1. HfTi2InB (P4/mmm): TM V/N 17.0 Å^3/atom
2. B₂AsN (P-4m2, #115), +0.5% biaxial strain in the (001) plane: r²SCAN+D3(BJ)-ATM V/N 9.5 Å^3/atom
3. Sb₂S₃ (P2₁/m, #11): PBEsol V/N 24.4 Å^3/atom [measured: Sb2S3 (Pnma): volume 24.37 Å³/atom (diffraction)]
4. In₃Al₃PSb₅ (P3m1, #156): r²SCAN V/N 30.6 Å^3/atom
5. wurtzite CdSe (P63mc), +1.6% biaxial strain in the (11-20) plane: Stillinger-Weber (force field) V/N 28.3 Å^3/atom [measured: unstrained CdSe (P63mc): volume 28.05 Å³/atom (diffraction)]
6. WRuSiGe₃ (Cm, #8): PET-OMAD-S (machine-learned potential) V/N 14.3 Å^3/atom
7. Nb3Ir (Pm-3n): r²SCAN V/N 17.1 Å^3/atom [measured: volume 16.92 Å³/atom (diffraction)]
8. MgAu₂SiSe₄ (Pmn2₁, #31): PET-MAD-S 1.6 (machine-learned potential) V/N 25.0 Å^3/atom
9. Zr₃Nb₂TiN₆ (P3m1, #156): r²SCAN+SOC V/N 11.2 Å^3/atom
10. YLuRu₄Ge₂Si₂ (Amm2, #38): AM05 V/N 16.6 Å^3/atom
11. Au (Fm-3m, #225), -0.75% uniaxial strain along [111]: HSE06 V/N 17.5 Å^3/atom [measured: unstrained Au (Fm-3m): volume 16.96 Å³/atom (diffraction)]
12. TaIrSi (F-43m), -2.25% biaxial strain in the (001) plane: PBEsol V/N 16.8 Å^3/atom [measured: unstrained TaIrSi (Pnma): volume 14.64 Å³/atom (diffraction)]